Computed values

| Compound | Space group | Case | Method | Average volume per atom [Å³/atom] | experiment |
|---|---|---|---|---|---|
| MoReS2Se2 | P-6m2, no. 187 | - | PBE+D3(BJ) | 18.6 | - |
| WMoGeSi3 | P4mm, no. 99 | +3.6% biaxial strain in the (001) plane | PET-MAD-S 1.6 (machine-learned potential) | 14.6 | - |
| PdNiGeSi | P4mm | -1.6% biaxial strain in the (100) plane | PBEsol | 13.3 | - |
| B6As5N | P31m, no. 157 | - | GFN1-xTB (tight binding) | 11.7 | - |
| Pd | Fm-3m | - | LDA | 14.2 | volume = 14.75 Å³/atom (diffraction) |
| MgZn4S4Se | R3m, no. 160 | -0.75% uniaxial strain along [1-100] | PBEsol | 21.0 | - |
| FeNiO2 | C2/m, no. 12 | - | revPBE | 9.9 | - |
| SnSi2O6 | C2/c, no. 15 | +0.5% biaxial strain in the (100) plane | PBEsol | 12.3 | - |